Simulation summary

When Pt<sub>2</sub>PdNiGe<sub>4</sub> in Pm (-4.5% uniaxial deformation along [001], cell otherwise fixed) is calculated with DFT (PBEsol), the computed energy gap is 0.00 eV.
When SnO<sub>2</sub> in Pccn is calculated with HSE06@PBE, the computed energy gap is 2.23 eV. When SnO2 (tetragonal) is measured, the band gap is 3.6 eV (bulk value).
When PbHg<sub>3</sub>Zn<sub>2</sub>S<sub>6</sub> in P3m1 is calculated with PW91, the computed energy gap is 0.22 eV.
When ordered Sn<sub>0.5</sub>Ge<sub>0.5</sub>Se<sub>0.75</sub>Te<sub>0.25</sub> in Pm is calculated with GW (G0W0@PBE), the computed energy gap is 0.56 eV.
When Hf<sub>3</sub>W<sub>3</sub>C<sub>5</sub> in Cm (+1.5% isotropic strain within the (001) plane) is calculated with r2SCAN+SOC, the computed energy gap is 0.00 eV.
When cubic BaTiO3 in Pm-3m is calculated with DFT (PBEsol), the computed energy gap is 1.70 eV. Experiment gives it a band gap of 3.41 eV (thermal gap from high-temperature equilibrium conductivity (above 600 C), conductivity minimum vs PO2).
We ran HSE06 hybrid DFT on Cu<sub>2</sub>HOI in Pnma (under 4 GPa pressure) and found that its computed energy gap is 2.63 eV.
When B<sub>5</sub>N<sub>3</sub>As<sub>2</sub> in Imm2 is calculated with GFN1-xTB (tight binding), the computed energy gap is 1.36 eV.
We ran TPSS on ordered Sc<sub>0.5</sub>In<sub>0.5</sub>N in C2/m and found that its computed energy gap is 1.15 eV.
When a sheet of GeSn3O4 is calculated with DFT (PBEsol), the computed energy gap is 2.40 eV.
We ran DFT (PBE) on MnPtTe<sub>2</sub> in Pmma (+2% uniaxial deformation along [100], cell otherwise fixed) and found that its computed energy gap is 0.00 eV.
When Rb<sub>2</sub>NiTe<sub>2</sub> in Immm is calculated with DFT (PBE), the computed energy gap is 0.38 eV.
We ran r2SCAN meta-GGA on MgNi<sub>4</sub>S<sub>8</sub> in R-3m and found that its computed energy gap is 0.00 eV.
When BiSbSe<sub>3</sub> in Cc is calculated with revPBE, the computed energy gap is 0.74 eV.
We ran GW (G0W0@PBE) on cubic BaZrO3 in Pm-3m (started as Pm-3m) and found that its computed energy gap is 4.59 eV. As measured, it has a band gap of 5.3 eV (cubic perovskite).
When an isolated sheet of InBr is calculated with WC, the computed energy gap is 2.33 eV.
When Ba2ZrTiO6 in P4/mmm (+3% uniaxial strain along [001]) is calculated with PBEsol0, the computed energy gap is 3.92 eV. In the lab, unstrained Ba2ZrTiO6 (alloy, Pm-3m) shows a band gap of 3.3 eV (diffuse reflectance).
When CdZn<sub>5</sub>SeTe<sub>5</sub> in P3m1 is calculated with vdW-DF, the computed energy gap is 0.69 eV.
We ran HSE06@PBE on MoSTe in R3m (+3.6% biaxial strain in the (0001) plane) and found that its computed energy gap is 0.58 eV.
When MgCdZn<sub>4</sub>O<sub>6</sub> in P3m1 (+1% axial strain in the [1-100] direction) is calculated with HSE06@PBE, the computed energy gap is 1.79 eV.
When zinc-blende CdTe in F-43m (+2.4% axial strain in the [001] direction) is calculated with rSCAN, the computed energy gap is 1.05 eV. As measured, unstrained CdTe (β, F-43m) has a band gap of 1.44 eV (300 K).
When HfO<sub>2</sub> in P4<sub>2</sub>/nmc (under 4 GPa pressure) is calculated with DFT (PBE), the computed energy gap is 4.63 eV. When HfO2 (monoclinic, P21/c) at ambient pressure is measured, the band gap is 6.0 eV (approximate).
When ZrNb2CN2 in P3m1 is calculated with DFT (PBEsol), the computed energy gap is 0.00 eV.
When edgarbaileyite (Hg<sub>6</sub>Si<sub>2</sub>O<sub>7</sub>) (+2% isotropic strain within the (010) plane) is calculated with DFT (PBEsol), the computed energy gap is 1.03 eV.